Computed values

GGA-PBE predicts that the (11-20) SrAuBi surface [P63/mmc] (9.8 Å slab) has an ionisation energy of 3.83 eV. r2SCAN+D3(BJ) gives the Va_F[0] defect in LiF2H [R-3m] ((0001) biaxial strain ε = -2% (indexed on the ordered crystal's axes), 32 atoms per cell, elemental reference states) (remark: doubtful: it includes the strain energy of another functional's geometry) a defect formation enthalpy ΔHf of 6.57 eV. r²SCAN gives Li2TaNbO6 [R3] a mean atomic volume of 10.5 A^3/atom. DFT-LDA gives a free-standing 2D crystal of orthorhombic SiP2 [Pbam] (thickness of 2 layers) an E_vac − E_CBM of 4.51 eV. GGA-PBEsol gives the (010) MgGeAs2 surface [Pna21] (8.4 Å slab) an E_vac − E_CBM of 4.19 eV. GGA-PBEsol predicts that the Ga_Sn defect in SnSi3 [P21/m] (1 out of 8) has a density of states within about 0.4 eV of the Fermi energy of 0.153 states/eV per atom. GGA-PBEsol predicts that the Va_Ti[0] defect in TiMo3N4 [P63/mmc] (32-atom supercell) has a density of states within about 0.4 eV of the Fermi energy of 0.435 states/eV per atom. RPBE gives a neutral Ge vacancy (next to 3 Si and 1 Sn) in Sn2GeSi [P3m1] (32-atom cell, from the pure elements) (remark: doubtful: it includes the strain energy of another functional's geometry) a defect formation enthalpy ΔHf of 1.15 eV. GGA-PBE predicts that the (100) YSc4N5 surface [C2/m] (14.1 Å slab) has a computed energy gap of 0.32 eV. PBE+D4 predicts that a free-standing 2D crystal of BiSb3Se2Te4 [Cm] (thickness of 2 layers) (remark: doubtful) has an ionisation energy of 4.82 eV. In experiments on SnS2 (P63mc), a = 3.65, c = 11.8 Å (berndtite-4H). In experiments on SnS2 (P-3m1), the density is 4.5 g/cm³ (288 to 298 K). PBE+D3(BJ) predicts that 4H-SnS2 [P63mc] has a lattice parameter along the a axis of 3.663 Å, a lattice constant c of 11.62 Å, a density of 4.498 g/cm3, an average nearest-neighbor distance ⟨dNN⟩ of 2.579 Å and an average layer spacing d_avg of 5.809 Å. GGA-PBEsol gives the (010) surface of GeSiN2O [Cm] (8.9 Å film) an average nearest-neighbor distance ⟨dNN⟩ of 1.691 Å, a slab thickness between the outermost nuclei of 8.566 Å and a smallest interatomic separation of 1.625 Å. r²SCAN gives the (010) Ru4CoNiAl6 surface [Cmmm] (18.5 Å slab) (remark: doubtful) an E_vac − EF of 4.82 eV. GGA-PBEsol gives ZrMoN2 [P-6m2] an elastic tensor component C13 of 179.5 GPa, an elastic tensor component C33 of 616.0 GPa, an elastic tensor component C44 of 176.6 GPa, a ν (Hill average) of 0.252, a longitudinal acoustic velocity (polycrystalline average) of 8.124 km s⁻¹ and an isotropic aggregate VS of 4.680 km s⁻¹. When bulk C (diamond, Fd-3m) is measured, the smallest direct gap is 7.02 eV (single crystal, 295 K, type IIb, optical). r2SCAN+D4 gives the (111) C surface [Fd-3m] (d_slab = 10.3 Å, hydrogen termination) a computed direct gap Eg,dir of 3.183 eV. PET-OMAD-S+D3(BJ) (machine-learned potential) gives the (001) W2MoSi6 surface [C222] (19.8 Å slab) a specific surface energy of 2.81 J/m^2. GGA-PBEsol gives WMoN2 [P-6m2] an E_f of -0.44 eV per atom. PBEsol+D3(BJ) predicts that P substituting for Te (next to 4 Cd) in Cd3HgSTe3 [P3m1] (16.7% P) has a computed HOMO-LUMO gap of 0.000 eV. WC predicts that the (11-20) BaAgAs surface [P63/mmc] (6.8 Å slab) has a specific surface energy of 0.97 J/m^2. PBEsol+U predicts that TiIrO4 [Cmmm] has a density of states within about 0.2 eV of the Fermi energy of 0.377 states/eV per atom. GGA-PBEsol predicts that InGaSb2 [C2] has a polycrystalline shear modulus in the Voigt-Reuss-Hill approximation of 24.03 GPa, a modulus of elasticity (Hill average) of 61.51 GPa, a ν (Hill average) of 0.280 and a theoretical Vickers hardness (Hv, empirical model) of 3.629 GPa. DFT-LDA gives the (11-20) surface of MoP [P-6m2] (8.1 Å film) a density of states within about 0.2 eV of the Fermi energy of 0.970 states/eV per atom. GGA-PBEsol gives CsRbPdCl6 [F-43m] an isotropic aggregate VS of 1.418 km s⁻¹ and a Debye characteristic temperature from elastic data of 154.8 K. HSE06@PBE predicts that the (11-20) SrZrO2 surface [R3m] (7.3 Å slab) (remark: doubtful: the step to a band edge, which was taken from another method's bands, may not hold here) has a computed direct gap Eg,dir of 0.353 eV. HSE06@PBE gives BaSi6N8 [Imm2] a computed widest gap in the density of states around EF of 4.586 eV and a computed HOMO-LUMO gap of 4.586 eV. SevenNet-l3i5 (machine-learned potential) gives the (11-20) Ta2AsP surface [P-6m2] (5.0 Å slab) a specific surface energy of 1.76 J/m^2. GGA-PBEsol gives the (11-20) ZrTiN2 surface [R-3m] (7.8 Å slab) a specific surface energy of 2.88 J/m^2. GGA-PBE gives parascandolaite (KMgF3) a computed widest gap in the density of states around EF of 7.326 eV and a computed HOMO-LUMO gap of 7.326 eV. When bulk HfNCl (β, R-3m) is measured, the band gap is 3.5 eV (indirect, approximate). GGA-PBEsol gives a sheet of HfNCl [R-3m] (1 layer) a computed energy gap of 2.38 eV. GGA-PBEsol predicts that the (100) TiSiO4 surface [Pmn21] (8.5 Å slab) has an ionisation energy of 6.26 eV. PW91 predicts that TaWSi4 [C2/m] has a density of states within about 0.4 eV of the Fermi energy of 0.252 states/eV per atom. In the lab, MgF2 (P42/mnm) shows a band gap of 12.4 eV (reflectance). DFT-LDA gives rutile MgF2 a computed direct gap Eg,dir of 7.098 eV.